Computed values

* monoclinic PtBrCl (space group Cc), (010) biaxial strain, ε_∥ = +1.5%, ε_⊥ = 0: rev-vdW-DF2 hole mass (harmonic mean over directions) 1.763 m_e, energy relative to the unstrained cell 1.705 meV/atom, mean in-plane stress, positive in tension 0.872 GPa
* YAlO3 (space group R-3c): PBEsol hole mass (harmonic mean over directions) 0.935 m_e
* 2H-gallium antimonide, ε_biax = +1.2% in the (0001) plane: PET-MAD-S 1.6+D3(BJ) (machine-learned potential) volume 29 Å³/atom
* monoclinic Al2InN3 (space group C2/m): PBEsol mean distance from the Al site to its 6 nearest neighbours 2.114 Å
* wurtzite indium antimonide: PBE volume 36 Å³/atom; vs observed: InSb (F-43m): volume = 33.98 Å³/atom (diffraction)
* HfSSe (space group C2/m), at 3 GPa: r2SCAN+rVV10 volume 22 Å³/atom
* monoclinic TiNb7 (space group P2/m), keeping the TiMo7 lattice: LAK theoretical band gap 0.0 eV; vs observed: unstrained Nb0.875Ti0.125 (alloy, Im-3m): band gap = 0 eV (a metal, no gap)
* V2O5 (space group I4/mmm): PET-MAD-S 1.6 (machine-learned potential) volume 15 Å³/atom; vs observed: V2O5 (Pmmn): volume = 12.65 Å³/atom (diffraction)
* HgPbSTe (space group R3m): r2SCAN volume 33 Å³/atom
* trigonal Bi2TeSe (space group P3m1), ε_biax = +0.75% in the (0001) plane: PBE+D3(BJ) strain normal to the (0001) plane -0.847 %
* trigonal Al2PAs (space group P3m1), [11-20] axis strained uniaxially by +0.5%: LDA lowest optical phonon at the zone centre (negative if imaginary) 49.02 cm⁻¹, mean electronic relative permittivity 8.865, long-wavelength refractive index (mean over directions) 2.978
* cubic GeSi7 (space group P-43m): SCAN (remark: without LO-TO splitting) top optical phonon 509 cm-1
* hexagonal Co2In2O5 (space group P6_3/mmc): PBE+U volume 13 Å³/atom
* orthorhombic Al2SeS (space group Pmn2_1): PBE density 2.685 g/cm³, mean distance to the nearest neighbour 2.355 Å, lattice constant a 3.750 Å, lattice constant b 5.813 Å, lattice constant c 9.362 Å, mean distance from the Al site to its 4 nearest neighbours 2.441 Å
* cubic Ru2FePb (space group Fm-3m): WC mean Fermi velocity 3.744 10⁵ m/s, largest spin moment on one atom 3.107 μB
* hexagonal BaAgBi (space group P6_3/mmc): WC elastic constant C44 24.24 GPa, Poisson's ratio (Hill average) 0.241, longitudinal speed of sound in a polycrystal 3.130 km/s, transverse speed of sound in a polycrystal 1.828 km/s, elastic Debye temperature 189.8 K; vs observed: Debye temperature = 173 K (single crystal, calorimetric, low-temperature Cp/T fit with T^3 and T^5 terms)
* monoclinic Ag2CO3 (silver carbonate) (space group P2_1/m), (100) biaxial strain, ε_∥ = +4.5%, ε_⊥ = 0: HSE06@PBE theoretical smallest direct gap 2.706 eV
* orthorhombic LaBa2Cu3O7 (space group Pmmm): PBEsol density 6.785 g/cm³, mean distance to the nearest neighbour 2.095 Å, lattice constant a 3.849 Å, lattice constant b 3.912 Å, lattice constant c 11.64 Å, mean distance from the La site to its 8 nearest neighbours 2.490 Å; vs observed: a = 3.897, b = 3.934, c = 11.791 Å (X-ray powder diffraction, on the paper's own axes)
* orthorhombic SnSiO4 (space group Cmmm), ε_biax = +1% in the (001) plane: SevenNet-0 (machine-learned potential) energy relative to the unstrained cell 2.438 meV/atom, mean in-plane stress, positive in tension 3.773 GPa
* Cd3ZnS2Se2 (space group Pm), -0.75% uniaxial strain along [010]: PBE volume 26 Å³/atom
* cubic Cs2AgGaF6 (space group Fm-3m): PBEsol theoretical band gap 2.5 eV
* orthorhombic BaPbHfZrO6 (space group Pmmm), ε_biax = +3% in the (001) plane: PBEsol energy relative to the unstrained cell 23.13 meV/atom, mean in-plane stress, positive in tension 8.427 GPa
* cubic Mg3ZnTe4 (space group P-43m), (111) biaxial strain, ε_∥ = +2%, ε_⊥ = 0: PBE0@PBE theoretical smallest direct gap 3.063 eV
* Ca3SSe2 (space group P-6m2): PBE elastic constant C33 109.8 GPa, elastic constant C44 26.51 GPa